Computed values

TaZnBi [No. 139] by hybrid DFT (HSE06) => volume 20.8 Å³ per atom
Ca₃AuN [No. 221] by DFT (LDA) => density of states within about 0.2 eV of the Fermi level 0.487 states/eV per atom
PtNiGa [P63/mmc] by TASK => calculated band gap 0.00 eV
Sr2Nb2Se7 [Cmc21] by hybrid DFT (HSE06) => calculated band gap 0.33 eV
Cd₃HgS₃Te [No. 8] by PET-MAD-S 1.6 (machine-learned potential) => bulk modulus 51 GPa
AlGa₃SiO₈ [No. 8] by DFT (PBEsol) => volume 10.2 Å³ per atom
Mg₃ZnGe₂O₈ [No. 164], at the lattice parameters of Mg₃ZnSi₂O₈ by DSH => calculated smallest direct gap 7.394 eV
Al₃InP₃Sb [No. 25] by rSCAN (remark: doubtful: it includes the strain energy of another functional's geometry) => energy of formation -0.53 eV per atom
Al₂PAs [No. 26], uniaxial strain ∥ [100]: +1.5%, transverse dimensions constant by PET-OMat-S (machine-learned potential) => energy relative to the unstrained cell 2.089 meV/atom, uniaxial stress, positive in tension 1.991 GPa
GaAl3N3As [P3m1], -1.6% biaxial strain in the (0001) plane by DFT (r2SCAN) => strain normal to the (0001) plane 1.189 %
CsLiZnSe₂ [No. 119] by HLE17 => hole mass (harmonic mean over directions) 0.883 m_e
AgCuSb [No. 216] by HISS => calculated band gap 0.00 eV
Re3Se4Te2 [P-3m1] by DFT (LDA) => density of states within about 0.2 eV of the Fermi level 1.218 states/eV per atom
WAl₅ [No. 155], +3.6% [11̄00] uniaxial strain by PET-MAD-S 1.6 (machine-learned potential) => energy relative to the unstrained cell 9.083 meV/atom, uniaxial stress, positive in tension 5.096 GPa
Zn₂CdHgS₃Se [No. 38], (100) in-plane biaxial strain of +2.25% by PET-OMat-S (machine-learned potential) => volume 24.7 Å³ per atom
KGaTe₂ [No. 140] by PET-MAD-S 1.6 (machine-learned potential) => shear modulus (Hill average) 14.01 GPa, Young's modulus (Hill average) 34.37 GPa, elastic constant C11 35.47 GPa, elastic constant C12 13.80 GPa, elastic constant C13 7.75 GPa, elastic constant C33 61.72 GPa
MoS₃ [No. 74], (001) in-plane biaxial strain of -1% by r2SCAN+SOC => density of states within about 0.2 eV of the Fermi level 0.687 states/eV per atom, energy relative to the unstrained cell 2.271 meV/atom, mean in-plane stress, positive in tension -1.770 GPa
Pd₄SiGe [No. 74] by HISS => density of states within about 0.4 eV of the Fermi level 0.125 states/eV per atom, energy of mixing from Pd2Si and Pd2Ge in the P4/nmm structure 5.518 meV/atom
VRuCoSi₃ [No. 160] by hybrid DFT (HSE06) => bulk modulus 196 GPa
B11 TiAu, uniaxial strain ∥ [001]: +2.4%, transverse dimensions constant by hybrid DFT (HSE06) (remark: without LO-TO splitting) => top optical phonon 298 cm⁻¹
HfWSi2C4 [P3m1] by hybrid DFT (HSE06) => energy of formation 0.12 eV per atom
γ′-Ni₃Al, (110) in-plane biaxial strain of +3.6% by EAM (force field) => volume 11.6 Å³ per atom
β-cristobalite SiO₂ [No. 122] by optB88-vdW => volume 13.5 Å³ per atom [expt.: SiO2 (P3221): volume = 12.57 Å³/atom (diffraction)]
RbCdIrI₃BrCl₂ [No. 1] by DFT (PBEsol) => bulk modulus 14 GPa